Crystal  Space group  System  experiment  Method  Result
AgGaSTe (010)  #9  4.2-Å-thick slab  -  HSE06  E_vac − E_CBM 3.30 eV
AuSn4Sb3  #31  neutral tin-on-gold antisite defect, calculated in a cell of 32 atoms  -  vdW-DF2  density of states within about 0.4 eV of the Fermi energy 0.328 states/eV per atom
AgSnBi (100)  #107  8.4-Å-thick slab  -  HSE06  computed VBM–CBM gap 0.00 eV
Zn2Mg2S3Se  #25  -  -  PBEsol  bulk modulus 64 GPa
RuAl2  #70  -  band gap 0.3 eV (polycrystal, 95% dense, Arrhenius fit of resistivity above 500 K)  HSE06  computed VBM–CBM gap 0.59 eV
Y6Al2C  #225  -  -  PBEsol  formation energy -0.35 eV per atom
FePd3  #194  chromium substituting for iron, 1 in every 6 substituted  -  HSE06  density of states within about 0.4 eV of the Fermi energy 0.498 states/eV per atom; spin polarisation in the vicinity of the Fermi level -32.34 %; M_tot per cell 26 Bohr magnetons; maximum spin magnetic moment on a single atom 3.846 Bohr magnetons
InGaB2As4 (010)  #1  3.7-Å-thick slab  -  HISS  computed VBM–CBM gap 2.20 eV
La4N2O  -  thin (11-20)-oriented layer, around 9 Å in thickness, indices relative to the ordered structure's axes  -  HSE06  computed VBM–CBM gap 0.00 eV
TiSi2-type titanium digermanide (001)  -  10.9-Å-thick slab  -  r²SCAN  specific surface energy 1.65 J/m^2
Mg4PdAg2  #166  mercury substituting for silver, 1 in every 8 substituted  -  HSE06  density of states within about 0.4 eV of the Fermi energy 0.281 states/eV per atom
Hf2Nb2TiC5  R3m  Zr substituting for Ti, 1 in 4  -  r²SCAN  substitution energy E_sub 0.08 eV
Ti4Ru5Ga (110)  #123  4.3-Å-thick slab  -  PBEsol  density of states within about 0.2 eV of the Fermi energy 1.112 states/eV per atom
In2Al6AsSb7  #156  -  -  PBEsol  computed energy gap between occupied and unoccupied states 0.024 eV
TaSn2S3Te2Se  #8  -  -  rev-vdW-DF2  volume 26.3 Å^3/atom
tetragonal yttrium dicarbide  -  phosphorus substituting for carbon, 1 in every 16 substituted  -  r²SCAN  substitution energy E_sub 0.70 eV